Simulation summary

HSE06+D3(BJ) run on C2H6Cl2SO (space group P21), at 6 GPa finished: calculated band-gap energy = 3.73 eV
PBEsol+SOC run on MgS₂ (space group Pa3̄, no. 205) finished: calculated band-gap energy = 2.30 eV
r²SCAN run on Y3CoAl3Si2 (space group P-62m), +1.5% shear strain between [0001] and [1-100] finished: calculated band-gap energy = 0.00 eV
optB88-vdW run on CuMg₅ (space group P4/mmm, no. 123) finished: calculated band-gap energy = 0.00 eV
HSE06 run on calcium carbide (space group I4/mmm, no. 139) finished: calculated band-gap energy = 2.44 eV
SCAN run on CaMg₂Pt (space group Cmcm, no. 63) finished: calculated band-gap energy = 0.00 eV
rev-vdW-DF2 run on Mn₅Si₃ (space group P6₃/mcm, no. 193) finished: calculated band-gap energy = 0.00 eV; vs lab value: band gap = 0 eV (metallic, no gap)
r²SCAN run on wurtzite BeO (space group P63mc), -3.6% uniaxial strain along [1-100], other dimensions held finished: calculated band-gap energy = 8.77 eV; vs lab value: unstrained BeO (wurtzite, P63mc): band gap = 10.6 eV
rVV10 run on xenon (space group P6₃/mmc, no. 194), P = 8 GPa finished: calculated band-gap energy = 5.99 eV; vs lab value: Xe (solid, Fm-3m) at ambient pressure: band gap = 9.3 eV (55 K)
HSE06+D3(BJ) run on HfPtSe₄ (space group C2/m, no. 12) finished: calculated band-gap energy = 0.54 eV
HSEsol run on TiCrP (space group P6̄2m, no. 189), ε_biax = +0.8% in the (0001) plane finished: calculated band-gap energy = 0.00 eV
HSE06 run on ordered Mg₀.₅Cd₀.₅Se (space group R3m, no. 160) finished: calculated band-gap energy = 2.21 eV
HSEsol run on Ni2Fe2Co2Pd (space group Cm), R3m order with 0% unlike pairs finished: calculated band-gap energy = 0.00 eV
evGW0@r2SCAN run on ordered W₀.₅Mo₀.₅S₁.₅Se₀.₅, atomically thin sheet finished: calculated band-gap energy = 2.74 eV
HSE06 run on CaSn₂S₃ (space group P3̄m1, no. 164) finished: calculated band-gap energy = 0.90 eV
PBEsol run on La₄CoRh₅Sn₄ (space group Pm, no. 6) finished: calculated band-gap energy = 0.00 eV
HSE06 run on Mn₆C₂O (space group P4₂/mnm, no. 136) (remark: doubtful: the cell isn't fully relaxed) finished: calculated band-gap energy = 0.00 eV
r²SCAN run on Nb7Ni (space group R-3m), +0.5% uniaxial strain along [11-20] finished: calculated band-gap energy = 0.00 eV
N12 run on Y₅Ti₃N₈ (space group R3̄m, no. 166), +1.6% strain along [11̄00], no Poisson relaxation finished: calculated band-gap energy = 0.00 eV
evGW0@r2SCAN run on orpiment (As2S3) (space group P21/c), -1.2% uniaxial strain along [001] finished: calculated band-gap energy = 2.88 eV; vs lab value: unstrained As2S3 (monoclinic, P21/c): band gap = 2.5 eV
HSE06 run on wurtzite zinc oxide, (101̄0) plane strained biaxially by +2.4%, remaining dimensions unchanged finished: calculated band-gap energy = 2.32 eV; vs lab value: unstrained ZnO (P63mc): band gap = 3.3 eV (298 K)
HSE06+D3 run on C₁₂H₁₂Te₄ (space group C2/m, no. 12), P = 4.5 GPa finished: calculated band-gap energy = 0.66 eV
PBEsol run on NiCuAsO (space group P4/nmm, no. 129), in the unit cell of PdCuAsO finished: calculated band-gap energy = 0.00 eV
HSE06 run on Ti₂Ru₃Ni₂Al₃ (space group P4mm, no. 99) finished: calculated band-gap energy = 0.00 eV
GW (G0W0 from LDA) run on rorisite (CaFCl) (space group P4/nmm) finished: calculated band-gap energy = 8.94 eV
HSE06 run on Y₂FeAu (space group P4/mmm, no. 123), ε_biax = +0.75% in the (001) plane finished: calculated band-gap energy = 0.00 eV
HSE06 run on AgGa₂PSe₂ (space group I4̄m2, no. 119), ε_biax = -0.5% in the (001) plane finished: calculated band-gap energy = 1.34 eV
vdW-DF-cx run on BaWAs₃ (space group C2/m, no. 12) finished: calculated band-gap energy = 0.00 eV
LDA run on Ca₃STe₂ (space group P3̄m1, no. 164) finished: calculated band-gap energy = 1.29 eV
r2SCAN+SOC run on yttrium dicarbide (space group C2/c, no. 15) finished: calculated band-gap energy = 0.00 eV; vs lab value: YC2 (CaC2 type (C11a), body-centred tetragonal, I4/mmm): band gap = 0 eV (a metal, no gap)
PBEsol run on SrLaAgS₂Se (space group Cmcm, no. 63) finished: calculated band-gap energy = 1.72 eV
HSE06 run on Lu₂NBi (space group P4/nmm, no. 129) (remark: doubtful: the k-points may have missed a band edge, or a crossing of bands) finished: calculated band-gap energy = 0.17 eV